Computed values

HSE06+D3 run on BiSb5Se9 (space group Cm, #8) finished: volumetric mass density = 6.152 g/cm3, mean nearest-neighbour distance = 2.806 Å, unit cell dimension a = 6.985 Å, b lattice parameter = 12.09 Å, lattice constant c = 10.05 Å, lattice parameter β (conventional cell) = 103.4 deg
DFT-LDA run on Al5GaAs2Sb4 (space group P3m1, #156), As_Sb× (site 4 of 4), 48-atom cell, chemical potentials of the pure elements (remark: doubtful: it includes the strain energy of another functional's geometry) finished: E_form = -0.54 eV
HISS run on europium carbide (EuC2) (space group I4/mmm, #139), (100) facet, 5.7 Å thick film finished: electron work function = 3.15 eV
HISS run on TiPt5 (space group Cmmm), (100) surface, 7.7 Å film finished: computed bandgap energy = 0.00 eV
GGA-PBEsol run on TaV5C6 (space group C2/m), (010) surface, 4.4 Å film finished: electron work function = 4.49 eV
r²SCAN run on chalcopyrite ZnSiP2, Br_P, site fraction 1/16 finished: unit cell dimension a = 5.378 Å, lattice constant c = 10.65 Å, doped-site bond distance d_avg, averaged over the 4 nearest neighbours = 2.644 Å, volume change per atom = 1.911 %
TASK run on Zr2Ag4Zn3 (space group Fmmm), (001) surface, 6.7 Å film finished: near-Fermi-level density of states (DOS, window half-width ≈ 0.2 eV) = 0.686 states/eV per atom
DFT-LDA run on α-CV2(110) slab, 3.5 Å thick film (remark: doubtful: it includes the strain energy of another functional's geometry) finished: surface formation energy = 3.22 J/m²
rVV10 run on Zr-Au-Al compound Zr2AuAl2 (space group P4/mbm, #127) finished: near-Fermi-level density of states (DOS, window half-width ≈ 0.2 eV) = 0.373 states/eV per atom
GGA-PBEsol run on ZnCdBa2O2S2 (space group P3m1, #156) (remark: doubtful) finished: directional harmonic mean hole mass ⟨1/m_h*⟩⁻¹ = 0.566 m₀
B3LYP run on α-TeO2 (space group P41212), Re substituting for Te, 1 in 8 finished: computed largest eigenvalue gap in the neighborhood of the Fermi level = 2.711 eV, computed energy separation between the highest filled and lowest empty states = 2.711 eV, cell spin magnetic moment = 3 μ_B [expt.: undoped TeO2 (P41212): band gap 3.58 eV (powder, 295 K, diffuse reflectance)]
r²SCAN run on La-Sn compound La4Sn3 (space group I-43d, #220), Al_Sn, site fraction 1/12 finished: unit cell dimension a = 9.831 Å, doped-site bond distance d_avg, averaged over the 8 nearest neighbours = 3.394 Å, volume change per atom = -0.452 %